compound & symmetry & method & result & experimental value \\
\hline
Hf2TiPd4As4 & Pm & r²SCAN & average Bader volume per Hf atom 13.6 Å³; average Bader volume per Ti atom 10.9 Å³; average Bader volume per Pd atom 18.0 Å³; average Bader volume per As atom 20.8 Å³ & - \\
In2CrTe4 & P-3m1, trigonal & r²SCAN+rVV10 & ρ × λ (worst axis) 128 ×10⁻¹⁶ Ω m²; current spin polarization 61 % & - \\
Mg4PdPtSi2 & P-6m2 & r²SCAN & NN Pd–Si separation 2.47 Å; NN Pt–Si separation 2.47 Å; first-neighbor distance r(Mg–Mg) 2.82 Å & - \\
ZrTi4Mn5 & P4/mmm & r²SCAN & ε″ (interband, 3 eV) 16; ε″ (interband, 5 eV) 9.3 & - \\
Ba2Au5In3 & Ibam, orthorhombic & r²SCAN & electric field gradient (EFG) Vzz at barium nuclei 1.40 ×10²¹ V/m²; electric field gradient asymmetry η at the barium nucleus 0.06; abs(CQ) for Ba 7.99 MHz; position of the highest-frequency peak in the barium NQR spectrum 4.00 MHz & - \\
C11H11NO3S & P-1, triclinic & r²SCAN+rVV10 & me* at 10° from a 3.9 mₑ; electron effective mass along a direction 22° from [011] 15 mₑ; electron effective mass along a direction 2° from [01−1] 22 mₑ & - \\
C4H14CuK2N6O8 & P2_1/c, monoclinic & r²SCAN+rVV10 & mean atomic volume 10 Å3/atom & volume = 10.15 Å³/atom (diffraction) \\
Mg2Co3O8 & P-1 & r²SCAN+U & max. atomic-sphere spin moment ms 0.90 Bohr magnetons & - \\